Calculated properties

## CrNiAs (P-62m, no. 189), Ga-on-As substitution (Ga_{As}) (next to 3 Cr and 6 Ni), sublattice concentration 1/9
MACE-MPA-0 (machine-learned potential) results
substitution energy E_sub: 0.29 eV

## CuAl5 (Cmmm)
DFT-PBEsol results
cell length a: 3.945 Å
lattice parameter b: 11.76 Å
c lattice constant: 3.939 Å
calculated density: 3.608 g cm⁻³
mean distance to the closest neighbouring atom: 2.740 Å
minimum atomic pair distance r_min: 2.736 Å

## (11-20) Zn4SSe2Te surface (P3m1, no. 156), 6.0 Å thick film
DFT (LDA) results
VBM depth below vacuum: 5.94 eV

## Janus PtSSe (P3m1), sheet, 1 layer
DFT (LDA) results
remark: doubtful
E_vac − E_CBM: 4.41 eV

## ZrSc2Ru3P3 (Amm2)
MACE-MPA-0 (machine-learned potential) results
GH: 85.69 GPa
VRH Young's modulus: 225.3 GPa
highest zone-center phonon frequency of the computed cell: 354.7 1/cm
Voigt-Reuss-Hill Poisson ratio ν_VRH: 0.315
aggregate compressional wave velocity VP: 6.726 km/s
vt (polycrystal): 3.498 km/s

## Mg2SnGeO6 (Cm)
MACE-MPA-0 (machine-learned potential) results
θD^el: 481.5 K

## La2Ti2SiO9 (C2/m, no. 12), neutral Si antisite on the Ti site (Si_{Ti}) (site 1 of 2), 28-atom cell, chemical potentials of the pure elements
DFT-PBEsol results
E_form: 1.12 eV

## rock-salt cadmium sulphide (Fm-3m, no. 225), Hg-on-Cd substitution (Hg_{Cd}), sublattice concentration 1/16
DFT-PBEsol results
substitution energy E_sub: 0.99 eV

## (1 0 0) FeNiB2 surface (I-4m2, no. 119), 5.9 Å thick film
DFT-PBE results
mean distance to the closest neighbouring atom: 1.918 Å
height difference between the highest and lowest nuclei in the film: 4.349 Å
minimum atomic pair distance r_min: 1.746 Å

## SbAs (antimony arsenide), thin (11-20)-oriented layer, around 10 angstroms thick, outermost antimony swapped out for phosphorus
DFT (LDA) results
mean distance to the closest neighbouring atom: 2.433 Å
thickness between the outermost atoms: 7.713 Å
nearest-neighbor distance between a substituted site and the rest of the film: 2.226 Å

## Al3PAs2 (P3m1)
PBE+D3 results
computed Eg^dir: 2.158 eV

## SnGeBi4Te8 (P-1, no. 2), atomically thin sheet, N = 2 layers
HSE06@PBE results
E_vac − E_CBM: 4.25 eV

## (0001) beta-silicon nitride surface (P6_3/m, no. 176), 4.4 Å thick film
DFT-PBEsol results
computed Eg^dir: 1.397 eV
expt.: bulk Si3N4 (Fd-3m): band gap = 5.05 eV

## SnBiSbS4 (R3m, no. 160), atomically thin sheet, thickness 1 layer
DFT (LDA) results
remark: doubtful
E_vac − E_CBM: 5.48 eV

## Sr2TiSnO6 (I4/m)
MACE-MPA-0 (machine-learned potential) results
cell volume per atom: 12.9 A^3/atom

## CoAg2Al5 (P-3m1, no. 164)
DFT-PBE results
cell length a: 2.879 Å
c lattice constant: 17.46 Å